C₂PdRb₂ (P-3m1, no. 164) / PBEsol / density ρ 3.887 g cm⁻³ / avg. NN distance rNN 2.154 Å / cell length a 5.325 Å / unit cell dimension c 5.242 Å / average distance from the Rb site to its 12 nearest neighbors 3.484 Å; vs experimental value: a = 5.357, c = 5.289 Å (298 K, neutron powder diffraction)
ordered CdSe₀.₇₅Te₀.₂₅ (P3m1, no. 156), [0001] axis strained by +3%, remaining dimensions unchanged / PET-OMat-S+D3(BJ) (machine-learned potential) / wavenumber of the lowest-lying optical phonon at the Brillouin zone centre (negative if imaginary) 26.40 cm^-1
TaMo (R-3m), +3% biaxial strain in the (0001) plane / r2SCAN / cell length a 9.440 Å / unit cell dimension c 5.378 Å / density ρ 13.29 g cm⁻³ / avg. NN distance rNN 2.689 Å / minimum first-shell coordination distance d_min of Ta 2.689 Å / maximum first-shell bond length around tantalum 2.869 Å
N₂NbTi (P-6m2, no. 187) / PBE / atomic volume 10.2 Å³ per atom
Ag₁₁CuSn₄ (Pmm2, no. 25), under biaxial strain of +2.4% in the (001) plane, other dimensions fixed / PET-MAD-S 1.6 (machine-learned potential) / energy relative to the unstrained structure 10.86 meV atom⁻¹ / avg. in-plane stress (+ = tension) 3.676 GPa
Co₃Ir (Pmm2, no. 25), biaxially strained by +3% in the (001) plane / PBE (remark: doubtful) / energy relative to the unstrained structure 25.07 meV atom⁻¹
ordered SiAs₀.₅P₀.₅, freestanding sheet / GLLB-SC / computed smallest direct gap 2.963 eV
Al₃Co₃Ti₂ (P-4m2, no. 115), biaxially strained by -0.75% in the (001) plane / PET-OMat-S (machine-learned potential) / energy relative to the unstrained structure 0.897 meV atom⁻¹ / avg. in-plane stress (+ = tension) -1.464 GPa
CrPS₄ (chromium thiophosphate) (C2/m, no. 12), FM / r2SCAN / highest spin moment of any atom 2.971 Bohr magnetons; vs experimental value: CrPS4 (C2/m): ordered moment 2.8 μB (for Cr, give or take 0.1, at 3 K, by neutron diffraction, on a powder)
CGe₁₁ (P3m1, no. 156) / MACE-MPA-0 (machine-learned potential) / Voigt–Reuss–Hill shear modulus 36.41 GPa / Young's modulus E in the Hill approximation 92.71 GPa / elastic stiffness constant C11 126.4 GPa / elastic stiffness constant C12 44.95 GPa / elastic stiffness constant C13 35.33 GPa / elastic stiffness constant C33 128.9 GPa
MnTiO₃ (manganese titanate) (R3c, no. 161), under biaxial strain of +3% in the (0001) plane, other dimensions fixed / r2SCAN / avg. NN distance rNN 1.936 Å / minimum first-shell coordination distance d_min of Ti 1.878 Å / maximum first-shell bond length around titanium 1.878 Å
In2GaAlO6 (Cm), -3.6% biaxial strain in the (100) plane / r2SCAN (remark: doubtful) / orientationally averaged effective hole mass (harmonic average) 1.534 m₀